First-principles data

When chalcopyrite LiInTe2 (after r2SCAN+rVV10 structural relaxation) is calculated with PBEsol-1/2, the theoretical band gap is 2.35 eV. When LiInTe2 (I-42d) is measured, the band gap is 1.46 eV (chalcopyrite).

When stannite Cu2ZnGeSe4 (I-42m) (on the r2SCAN structure) is calculated with HSE06 with spin-orbit coupling, the theoretical band gap is 0.72 eV. In experiments on Cu2ZnGeSe4 (phase not stated), the band gap is 1.6 eV (direct).

We ran r2SCANh on HfGeO4 (I41/a) and found that its lattice constant a is 4.844 Å and its lattice constant c is 10.491 Å. As measured, it has a = 4.862 Å (scheelite, X-ray diffraction).

We ran revTPSS on Ni3TeO6 (R3) and found that its lattice constant a is 5.107 Å and its lattice constant c is 13.805 Å. In the lab, Ni3TeO6 (R3) shows a = 5.109, c = 13.767 Å (292 K, X-ray diffraction).

We ran PBE on cubic Laves phase ScCo2 and found that its net magnetic moment is 0.59 μB/atom.

When NiWO4 (P2/c) is calculated with PBE+U (remark: the highest of several in any direction), the LO phonon at Γ is 867 cm⁻¹.

When Pb3O4 (P42/mbc) is calculated with BEEF-vdW, the volume is 20.3 Å³/atom. When it is measured, the volume is 18.20 Å³/atom (293 K, diffraction).

We ran r2SCAN-L on Cs2CdGe3Se8 (P212121) and found that its theoretical band gap is 1.75 eV. In experiments on Cs2CdGe3Se8 (P212121), the band gap is 2.49 eV (orthorhombic).

When alpha-ZrSi is calculated with LAK, the formation energy is -0.92 eV/atom. Measurements on ZrSi (Pnma) find a formation enthalpy of -35 kcal/mol (B27 orthorhombic).

We ran MS2 on HgIn2Te4 (I-42m) and found that its volume is 35.0 Å³/atom. Experiment gives HgIn2Te4 (I-4) a volume of 33.81 Å³/atom (diffraction).

When TmAu3 (Pmmn) is calculated with LAK, the formation energy is -0.70 eV/atom.

When CdCl2-type CoCl2 is calculated with LAK, the net magnetic moment is 1.00 μB/atom.

When Mg2Si (Fm-3m) is calculated with HSEsol, the Debye temperature is 594 K. Measurements on Mg2Si (Fm-3m) find a Debye temperature of 450 K (300 K).

When NaCl-type YbS is calculated with HSE06, the bulk modulus is 58 GPa. In the lab, it shows a bulk modulus of 74 GPa.

We ran BLYP on KTP-type TlTiO(PO4) and found that its volume is 14.8 Å³/atom. As measured, TlTiO(PO4) (Pna21) has a volume of 13.72 Å³/atom (293 K, diffraction).

We ran PET-OMATPES (a learned potential that was trained on r2SCAN), at its own relaxed structure and not DFT's on NbRh3 (Pm-3m) and found that its volume is 14.6 Å³/atom. Experimentally, it has a volume of 14.34 Å³/atom (diffraction).

We ran optB86b-vdW on C15 ZrV2 (Fd-3m) and found that its lattice constant a is 7.295 Å. In experiments on it, a = 7.439 Å (C15).

When CsSbSe2 (P21/c) is calculated with rVV10, the volume is 36.3 Å³/atom. Experiment gives it a volume of 35.65 Å³/atom (diffraction).

We ran r2SCAN+rVV10 on WB4 (P63/mmc) and found that its cohesive energy is 6.97 eV per atom.

When C15 LaRh2 is calculated with r2SCAN+D3, the formation energy is -0.74 eV/atom.

When A15 V3Ga (Pm-3n) is calculated with MS2, the spin moment of V is 0.89 μB.

We ran vdW-DF2 on blue vitriol (CuSO4·5H2O) and found that its volume is 9.2 Å³/atom. Measurements on it find a volume of 8.55 Å³/atom (295 K, diffraction).

We ran SCAN on pyrite-type SiP2 (Pa-3) and found that its volume is 15.5 Å³/atom. Experiment gives it a volume of 15.36 Å³/atom (diffraction).

We ran revPBE on zinc-blende CuI and found that its volume is 29.2 Å³/atom. In experiments on CuI (F-43m), the volume is 27.74 Å³/atom (diffraction).

We ran r²SCAN on Li2In2SiSe6 (Cc) and found that its volume is 25.9 Å³/atom. In experiments on it, the volume is 25.07 Å³/atom (296 K, diffraction).

When pyrite-type PtAs2 is calculated with r²SCAN, the formation energy is -0.59 eV/atom. Experiment gives PtAs2 (Pa-3) a formation enthalpy of -175.7 kJ/mol (powder, 298 K, torsion effusion decomposition pressures).

When LaPdBi (F-43m) is calculated with r2SCAN+rVV10, the elastic constant C33 is 142 GPa, the elastic constant C44 is 30.9 GPa and the elastic constant C66 is 30.9 GPa.

When A15 Nb3Sn is calculated with vdW-DF-cx, the elastic constant C33 is 237 GPa, the elastic constant C44 is 31.8 GPa and the elastic constant C66 is 31.8 GPa. As measured, it has a C44 of 39.6 GPa (300 K).

When 2-MnP4 is calculated with BLYP, the net magnetic moment is 0.00 μB/atom.

We ran RPBE on wurtzite GaN and found that its theoretical band gap is 1.61 eV. Experiment gives it a band gap of 3.4 eV (wurtzite, optical).

We ran PBEsol, Reuss's bound at 300 K, on the crystal relaxed again in that on hcp Lu and found that its bulk modulus is 48 GPa. When it is measured, the bulk modulus is 47.4 GPa (298 K).

When EuCdGeSe4 (Ama2) is calculated with BLYP, the spin moment of Eu is 6.84 μB.